Within PW91, a nanosheet of gallium(II) telluride is found to have a calculated smallest direct gap of 1.678 eV.

titanium aluminium carbide 312 (P63/mmc) (-3% biaxial strain in the (0001) plane, other dimensions held) was studied in GGA-PBEsol, where its energy relative to the unstrained cell equals 34.14 meV/atom and its mean in-plane stress, positive in tension equals -15.49 GPa.

Within RPBE, Fe2CoPd (P4/mmm) (+0.8% uniaxial strain along [100]) is found to have a calculated band gap of 0.00 eV.

Within HSE06@PBE, B3 aluminium phosphide (+3% biaxial strain in the (111) plane) is found to have a calculated band gap of 2.11 eV. When unstrained AlP (zinc blende, F-43m) is measured, the band gap is 2.43 eV (298 K).

Within MACE-MPA-0 (machine-learned potential), FeVO4 (Cmmm) is found to have a bulk modulus of 165 GPa. In experiments on FeVO4 (P2/c), the bulk modulus is 174 GPa (high-pressure powder XRD).

Within r2SCAN meta-GGA, zirconium orthosilicate (P321) (on the lattice of GeSiO4) is found to have a hole mass (harmonic mean over directions) of 3.947 m_e.

Ba2La2Mn4O11 (Cmmm) was studied in PBE+U, where its volume equals 13.3 Å³/atom.

La3In4Ge (I4/mcm) (-0.75% biaxial strain in the (110) plane) was studied in GGA-PBEsol, where its strain normal to the (110) plane equals 1.091 %.

V6CoNi (Pm-3) (+1% uniaxial strain along [001]) was studied in PET-OMat-S (machine-learned potential), where its energy relative to the unstrained cell equals 1.226 meV/atom and its uniaxial stress, positive in tension equals 3.122 GPa.

Within PBE+D3(BJ), Ga8TeSe7 (P3m1) is found to have a formation energy of -0.52 eV/atom.

Within r2SCAN+rVV10, Cd3SeTe2 (Imm2) (+0.75% biaxial strain in the (010) plane) is found to have an electron effective mass of 0.09 m_e.

Within DFT-LDA, GePbCSn (P-4m2) (-0.8% biaxial strain in the (001) plane) (remark: doubtful) is found to have a density of states within about 0.2 eV of the Fermi level of 0.205 states/eV per atom.

Within GGA-PBEsol, RhCuAl2 (P4/mmm) (remark: without LO-TO splitting) is found to have a highest zone-center phonon of 371 cm-1.

AlB5N5P (P3m1) was studied in PBE+D3(BJ), where its lattice constant a equals 2.681 Å, its lattice constant c equals 19.12 Å, its density equals 2.540 g/cm³, its mean distance to the nearest neighbour equals 1.602 Å, its shortest distance from B to its first shell of neighbours equals 1.548 Å and its longest distance from B to its first shell of neighbours equals 1.753 Å.

HfSiC2 (Cm) (-2% biaxial strain in the (001) plane) was studied in DFT-LDA, where its volume equals 11.4 Å³/atom.

Within r2SCAN meta-GGA, wurtzite HgTe (P63mc) is found to have a lowest optical phonon at the zone centre (negative if imaginary) of 20.84 cm⁻¹.